First-principles data

marcasite-type RuP₂; r2SCAN0; mean atomic volume: 14.2 A^3/atom [expt.: volume = 14.42 Å³/atom (diffraction)]
chalcopyrite AgAlS₂, structure from r2SCAN relaxation; HSE06 with spin-orbit coupling; calculated minimum direct band gap: 3.15 eV [expt.: band gap = 3.13 eV (single crystal, room-temperature gap)]
sphene (CaTiSiO₅) [C2/c]; LAK; a: 6.608 Å; lattice parameter b: 8.740 Å; c lattice constant: 7.064 Å; unit-cell angle β: 113.88 degrees
monazite-type CePO₄; r2SCAN+D3; magnetic moment: 0.17 μ_B/atom
OsO₂ (osmium oxide) [P4₂/mnm]; DFT-PBE; a: 4.511 Å; c lattice constant: 3.211 Å [expt.: a = 4.51, c = 3.19 Å (tetragonal)]
NaCl-type NaBr; DFT (LDA); speed of sound for longitudinal waves: 3.59 km s⁻¹; S-wave velocity VS: 2.01 km s⁻¹; Debye temperature (ΘD): 226 K [expt.: longitudinal speed of sound = 3.284 km/s (298 K), transverse speed of sound = 1.912 km/s (NaCl structure, polycrystal, derived from elastic constants and density, VRH average), Debye temperature = 225 K (cubic, single crystal)]
Rb₂In₂(Te₄O₁₀)(TeO₃)₂ [P-1]; DFT-HSE06; a: 5.814 Å; lattice parameter b: 7.733 Å; c lattice constant: 11.220 Å; unit cell angle ∠(b, c): 79.09 degrees; unit-cell angle β: 89.59 degrees; unit-cell parameter γ: 72.35 degrees
CeIr2 [Fd-3m]; r2SCAN0; a: 7.621 Å [expt.: a = 7.581 Å (single crystal, single-crystal X-ray diffraction)]
Ba3Gd2P4S16 [Pbcn]; rev-vdW-DF2 (remark: in its own antiferromagnetic order); magnetic moment: 0.00 μ_B/atom
Heusler Ni₂TiGa [Fm-3m]; HSEsol; magnetic moment: 0.17 μ_B/atom
wurtzite ZnO [P6₃mc]; r2SCANh; calculated minimum direct band gap: 2.15 eV [expt.: band gap = 3.2 eV (bulk)]
RuSe2 [Pa-3]; rVV10; a: 6.084 Å [expt.: a = 5.93 Å (C2 (pyrite type), diffraction)]
intermetallic Pd₂Ga [Pnma]; DFT (LDA); formation energy: -0.67 eV per atom [expt.: formation enthalpy = -193 kJ/mol (give or take 0.021, by high-temperature direct synthesis calorimetry)]
rutile CoF₂; DFT-PBE; incompressibility: 102 GPa [expt.: bulk modulus = 104 GPa (at room temperature, by x-ray diffraction under pressure)]
pyrochlore Y₂Ti₂O₇; MS2 (remark: without LO-TO splitting); maximum zone-center phonon frequency (no LO-TO splitting): 781 cm-1
BaLa2In2S7 [Pbam]; DFT-HSE06; a: 11.662 Å; lattice parameter b: 12.481 Å; c lattice constant: 4.074 Å
monoclinic B₂S₃; HSEsol; a: 4.138 Å; lattice parameter b: 10.759 Å; c lattice constant: 18.859 Å; unit-cell angle β: 96.18 degrees
CaCu5-type LaNi₅; optB88-vdW; C33: 259 GPa; C44: 60.2 GPa; C66: 46.0 GPa [expt.: C33 = 230 GPa (hexagonal), C44 = 59.9 GPa (hexagonal)]
Hg₃AsS₄Br [P6₃mc], structure from r2SCAN relaxation; DD-RSH-CAM with spin-orbit coupling; calculated bandgap energy: 2.73 eV [expt.: band gap = 2.43 eV (optical absorption)]
tetragonal BaC2 [I4/mmm]; revPBE; formation energy: 0.04 eV per atom [expt.: formation enthalpy = -18 kcal/mol (298 K)]
Zr₅Ge₃ (zirconium germanide) [P6₃/mcm]; r2SCANh; mean atomic volume: 19.8 A^3/atom
CaCuP₂O₇ [P2₁/c]; B3LYP; a: 5.289 Å; lattice parameter b: 8.143 Å; c lattice constant: 13.475 Å; unit-cell angle β: 110.66 degrees
hcp Cd [P6₃/mmc]; HSEsol; Debye temperature (ΘD): 224 K [expt.: Debye temperature = 168 K (calorimetric, heat capacity Debye fit)]
wurtzite BeO [P6₃mc]; vdW-DF2; formation energy: -3.10 eV per atom [expt.: formation enthalpy = -609.4 kJ/mol (298 K, Kubaschewski thermochemical tables)]
CoCO3 [R-3c]; PBE+D3 (remark: D3 may have made this false); incompressibility: 124 GPa [expt.: bulk modulus = 125 GPa (calcite structure, powder, 300 K, high-pressure energy-dispersive XRD)]
lacunar spinel GaMo₄S₈ [F-43m]; DFT-r2SCAN; local spin moment on Mo: 0.17 μB
scheelite HfGeO₄; PBEsol, at 300 K with vibrations, on the crystal relaxed again in that; mean atomic volume: 10.4 A^3/atom [expt.: volume = 10.34 Å³/atom (diffraction)]
RbCuZrSe3 [Cmcm]; B3LYP; calculated bandgap energy: 1.52 eV [expt.: band gap = 0.95 eV (diffuse reflectance)]
rock-salt RbBr [Fm-3m]; DFT-r2SCAN; formation energy: -1.99 eV per atom [expt.: formation enthalpy = -95.9 kcal/mol, or -2.08 eV/atom (single crystal, 298 K)]
ZnSb2O6 [P42/mnm]; vdW-DF2; mean atomic volume: 12.5 A^3/atom [expt.: volume = 11.19 Å³/atom (diffraction)]
Ni₃S₂ (nickel sulfide) [R32]; rev-vdW-DF2; mean atomic volume: 13.3 A^3/atom [expt.: volume = 13.60 Å³/atom (diffraction)]
Tb₃Fe₅O₁₂ (terbium iron oxide) [Ia-3d]; RPBE; mean atomic volume: 12.4 A^3/atom [expt.: volume = 12.02 Å³/atom (diffraction)]